PBEsol0 run on AlInO3 (R-3, No. 148) finished: calculated band gap Eg = 4.97 eV
PW91 run on Al2PSb (R3m), -0.8% biaxial strain in the (11-20) plane finished: calculated band gap Eg = 0.38 eV
GGA-PBEsol run on A15 AuZr3 finished: heat of formation = -0.40 eV per atom
PET-OMAD-S (machine-learned potential) run on As2GaIn2P (P3m1, No. 156) finished: lowest zone-center optical phonon frequency (negative if imaginary) = 40.28 cm-1
PET-OMat-S (machine-learned potential) run on Al2CoCu2Ti (Amm2, No. 38) finished: Hill-averaged shear modulus GH = 32.83 GPa, isotropic Young's modulus in the Voigt–Reuss–Hill (VRH) scheme = 91.01 GPa, polycrystalline Poisson's ratio ν (Hill average) = 0.386, longitudinal wave speed cL in a polycrystal = 5.416 km s⁻¹, transverse elastic wave velocity in the polycrystal = 2.334 km s⁻¹, elastic Debye temperature θD = 332.1 K
GGA-PBEsol run on Al3Pd3Sc2 (P-4m2, No. 115), (001) plane strained biaxially by +2.25% finished: a-axis length = 4.002 angstrom, lattice constant c = 8.179 angstrom, volumetric mass density = 6.212 g cm⁻³, mean NN distance = 2.825 angstrom, shortest Sc–neighbor distance in the first coordination shell = 2.821 angstrom, maximum first-shell bond length around scandium = 2.902 angstrom
MACE-MPA-0 (machine-learned potential) run on O4PdTlY (I4mm, No. 107) finished: volume per atom = 13.4 Å³ per atom
AM05 run on BaHf2O6Sr (Cmmm, No. 65) finished: electron band mass = 0.47 m_e
TPSS run on 4H-silicon carbide (P6_3mc, No. 186), (0001) plane strained biaxially by +1.5% finished: calculated band gap Eg = 2.34 eV; vs experiment: unstrained SiC (4H, P63mc): band gap = 3.2 eV (298 K)
GGA-PBE run on Cd3ZnS3Se (R3m) finished: heat of formation = -0.65 eV per atom
SCAN run on GeLa2NiO6 (P4/mmm, No. 123) finished: DOS within ~0.2 eV of EF = 0.034 states/eV per atom, degree of spin polarisation around EF = 0.51 %
revPBE run on Sr2CaTi2O7 (I4mm), +2.25% biaxial strain in the (100) plane finished: calculated smallest direct gap = 2.146 eV
HSE06@PBE run on Sn4S5Se3 (R3m), +1.6% biaxial strain in the (0001) plane, other dimensions held finished: calculated band gap Eg = 1.33 eV; vs experiment: unstrained SnS1.25Se0.75 (alloy, P-3m1): optical gap = 1.71 eV (300 K, piezoreflectance)
SevenNet-0 (machine-learned potential) run on As2AuY (P4/nmm, No. 129) finished: heat of formation = -0.74 eV per atom
GGA-PBE run on B3Ru2 (P6_3/mmc, No. 194) finished: heat of formation = -0.32 eV per atom
GGA-PBE run on inverse spinel magnesium orthostannate (Imma, No. 74) finished: Hill-averaged shear modulus GH = 67.51 GPa, isotropic Young's modulus in the Voigt–Reuss–Hill (VRH) scheme = 172.7 GPa, polycrystalline Poisson's ratio ν (Hill average) = 0.279, longitudinal wave speed cL in a polycrystal = 6.927 km s⁻¹, transverse elastic wave velocity in the polycrystal = 3.835 km s⁻¹; vs experiment: Mg2SnO4 (spinel, Fd-3m): longitudinal speed of sound = 6.83 km/s (polycrystal), transverse speed of sound = 3.91 km/s (polycrystal)
GGA-PBEsol run on delta-CuTi (P4/mmm, No. 123), uniaxial strain ε = +1.2% along [100] finished: lowest zone-center optical phonon frequency (negative if imaginary) = 201.8 cm-1
optB88-vdW run on HfVAsP (Imm2), on the lattice of TaVAsP finished: DOS within ~0.2 eV of EF = 0.756 states/eV per atom, avg. Fermi velocity vF = 2.108 10⁵ m/s, degree of spin polarisation around EF = -15.75 %, maximum atom-resolved spin moment = 0.274 μB
PET-OMAD-S (machine-learned potential) run on C6Nb5Ta (P-6m2, No. 187) finished: bulk modulus K = 262 GPa
PET-MAD-S 1.6 (machine-learned potential) run on In3AlP3As (Pmmm) finished: volume per atom = 20.2 Å³ per atom
PBE+D3(BJ) run on S2Se2TaW (P3m1, No. 156), (0001) plane strained biaxially by -1.5% finished: out-of-plane strain normal to (0001) = 0.417 %
rev-vdW-DF2 run on MoReS4 (R3m, No. 160), at 1.5 gigapascals finished: volume per atom = 17.1 Å³ per atom
GGA-PBE run on ordered W0.5Mo0.5O3 (P2_1, No. 4), (001) plane strained biaxially by +2% (remark: doubtful) finished: direction-averaged hole mass mh (harmonic mean) = 1.478 m_e
PET-OMat-S (machine-learned potential) run on Cu11Ni (P-6m2, No. 187) finished: Hill-averaged shear modulus GH = 51.64 GPa, isotropic Young's modulus in the Voigt–Reuss–Hill (VRH) scheme = 138.8 GPa, elastic constant C11 = 225.2 GPa, elastic constant C12 = 125.9 GPa, elastic constant C13 = 93.26 GPa, elastic constant C33 = 257.0 GPa
GGA-PBE run on ZrTe2, sheet, +0.5% uniaxial strain along a shortest lattice vector finished: DOS within ~0.2 eV of EF = 0.327 states/eV per atom
PET-OMAD-S (machine-learned potential) run on thallium lead iodide (Pm-3m, No. 221) finished: bulk modulus K = 20 GPa
LDA run on Al2BaO6Zr (R32, No. 155) finished: electron band mass = 1.14 m_e
GFN1-xTB (tight binding) run on B2NP (R3m), +0.8% uniaxial strain along [0001] finished: total energy per atom referenced to zero strain = 0.960 meV/atom, uniaxial stress σ (positive in tension) = 4.274 GPa
GGA-PBEsol run on CCrTi (R3m, No. 160), cell parameters taken from TiTaC finished: DOS within ~0.2 eV of EF = 0.996 states/eV per atom, avg. Fermi velocity vF = 2.120 10⁵ m/s, degree of spin polarisation around EF = -0.97 %, maximum atom-resolved spin moment = 1.319 μB, direction-averaged ωp = 3.347 eV, unscreened plasma energy in the basal plane = 3.552 eV
PET-MAD-S 1.6 (machine-learned potential) run on As2Ga3P (P3m1, No. 156), (0001) plane strained biaxially by +0.5% finished: total energy per atom referenced to zero strain = 0.508 meV/atom, mean in-plane stress (negative in compression) = 0.756 GPa
GGA-PBEsol run on Co3Ge2 (P-6m2, No. 187) finished: net magnetization = 0.38 μ_B/atom
GGA-PBEsol run on As3BiFe4Li4 (P4mm, No. 99), FM state finished: a-axis length = 5.401 angstrom, lattice constant c = 6.219 angstrom, volumetric mass density = 6.269 g cm⁻³, mean NN distance = 2.479 angstrom